DFT results

ordered Mg0.5Zn0.5Se in No. 156 was studied in GW (G0W0 from PBE), where its theoretical band gap equals 2.90 eV.
LaAgPb2 in No. 129 was studied in DFT (LDA), where its theoretical band gap equals 0.00 eV.
B2PSb in No. 115 (at p = 6 GPa) was studied in DFT (LDA), where its theoretical band gap equals 0.53 eV.
Within PBE0@PBE, ZnO (+1.5% (0001) biaxial strain) is found to have a theoretical band gap of 3.33 eV. Experimentally, unstrained ZnO (P63mc) has a band gap of 3.37 eV (powder, 10 K, photoluminescence).
rock-salt CaS (+1.5% (001) biaxial strain, out-of-plane dimension fixed) was studied in PBE0, where its theoretical band gap equals 4.33 eV. In the lab, unstrained CaS (Fm-3m) shows a band gap of 4.4 eV (indirect).
InP (at p = 6 GPa) was studied in HSE06@PBE, where its theoretical band gap equals 1.80 eV. Measurements on InP (cubic (-43m), F-43m) at ambient pressure find a band gap of 1.35 eV.
KYS2 in No. 166 (-0.75% (0001) biaxial strain) was studied in DFT-r2SCAN, where its theoretical band gap equals 2.64 eV. In experiments on KYS2 (R-3m), the band gap is 4.01 eV (doped, band edge in photoluminescence excitation).
Within GW (G0W0 from PBE), rutile SnO2 in No. 136 (at p = 6 GPa) is found to have a theoretical band gap of 2.77 eV. Measurements on SnO2 (P42/mnm) find a band gap of 3.5 eV (n-type electrode).
Ga2AlP3 in No. 156 was studied in GW (G0W0 from PBE), where its theoretical band gap equals 2.15 eV.
LiI in P63mc was studied in GW (G0W0 from PBE), where its theoretical band gap equals 6.29 eV. As measured, LiI (P63mc) has an optical gap of 6.12 eV (film, exciton spectrum).
Within DFT-r2SCAN, Mo2RhPt in P4mm is found to have a theoretical band gap of 0.00 eV.
Al2BP3 in No. 156 was studied in WC, where its theoretical band gap equals 0.85 eV.
PbZnS2 in No. 115 (lattice fixed to that of CdZnS2) was studied in HSE06@PBE, where its theoretical band gap equals 0.59 eV.
CaGeO3 in No. 167 was studied in revPBE, where its theoretical band gap equals 3.12 eV.
Within DFT-PBE, Al2GaP2As in No. 119 is found to have a theoretical band gap of 1.53 eV.
AlB2-type ZrB2 in No. 191 was studied in DFT-PBEsol, where its theoretical band gap equals 0.00 eV.
Within PBE0, CdTe ([111] axis strained uniaxially by -2%) is found to have a theoretical band gap of 2.07 eV. In the lab, unstrained CdTe (sphalerite, F-43m) shows a band gap of 1.5 eV (at Γ).
Within PBE0@PBE, reidite (ZrSiO4) in I41/a is found to have a theoretical band gap of 7.17 eV. Measurements on ZrSiO4 (phase not stated) find a band gap of 6.5 eV (approximate).
Within DFT-PBEsol, Ta2MoN3 in No. 187 is found to have a theoretical band gap of 0.00 eV.
α-LiFeO2-type LiInO2 was studied in HSE06@PBE, where its theoretical band gap equals 3.31 eV. As measured, LiInO2 (I41/amd) has an optical gap of 4.0 eV (from a Tauc plot, at an unstated temperature, by diffuse reflectance, on a powder).
LaYO3 in R-3c was studied in DFT-r2SCAN, where its theoretical band gap equals 4.94 eV.
Within DFT-PBEsol, In2AlP3 in No. 156 is found to have a theoretical band gap of 1.16 eV.
Within DFT-PBE, Ga2AlN3 in I-4m2 (+1% biaxial strain in the (001) plane) is found to have a theoretical band gap of 2.42 eV. In the lab, Ga2AlN3 (alloy, P63mc) shows a band gap of 4.09 eV (film, photoluminescence peak).
β-cristobalite SiO2 in I-42d (-1% uniaxial strain along [001]) was studied in GW (G0W0 from PBE), where its theoretical band gap equals 8.95 eV. Experimentally, unstrained SiO2 (hexagonal, P3121) has a band gap of 8.9 eV (direct).